Computed values

cubic SrCl₂ by HSEsol => lattice parameter along the a axis 6.912 Å; vs experiment: a = 6.98 Å (C1 (fluorite or antifluorite type))
CuAl2-type Mn₂B by PBE+D3 => spin moment at the Mn site 0.99 μB, spin moment at the B site 0.00 μB
CsOs2O6 [Fd-3m] by revPBE+D3 => mean atomic volume 14.8 Å³/atom
β-Cs₂SO₄ by r2SCAN0 => lattice parameter along the a axis 8.239 Å, unit-cell parameter b 6.236 Å, c 10.926 Å; vs experiment: a = 8.218, b = 6.244, c = 10.916 Å (diffraction, on the paper's own axes)